According to SOGGA11, the cadmium mercury zinc telluride CdHg$_3$ZnTe$_5$ in #160 has a calculated band gap E$_g$ of 0.45 eV.

According to BEEF-vdW, 6R-TaSe$_2$ ((0001) biaxial strain, ε = -1%) has a calculated band gap E$_g$ of 0.00 eV. When unstrained TaSe2 (2H, P63/mmc) is measured, the band gap is 0 eV (a metal, no gap).

According to vdW-DF3-opt2, zircon-type VScO$_4$ (uniaxial strain ∥ [001]: -3.6%) has a calculated band gap E$_g$ of 2.68 eV. When unstrained VScO4 (I41/amd) is measured, the optical gap is 3.49 eV (77 K, lowest band of the luminescence excitation spectrum).

According to HSE06, the Hf-Au compound Hf$_5$Au in #12 (in the Nb$_5$Au lattice) has a calculated band gap E$_g$ of 0.00 eV.

According to PBEsol+D3, In8As7Sb in R3 (+3% uniaxial strain along [11-20]) has a calculated band gap E$_g$ of 0.00 eV.

According to PBEsol+DMFT, the strontium iron lead oxide Sr$_2$FePbO$_6$ in #87 (remark: not the ground state) has a calculated band gap E$_g$ of 0.00 eV.

According to HSEsol, ScLaO$_2$Se in #63 (uniaxially strained by +3.6% along [100], zero transverse strain) has a calculated band gap E$_g$ of 2.90 eV.

At the MS0 level, the Pd-Ag compound Pd$_4$Ag$_5$ in #12 ((001) biaxial strain, ε = -1.5%) shows a calculated band gap E$_g$ of 0.00 eV.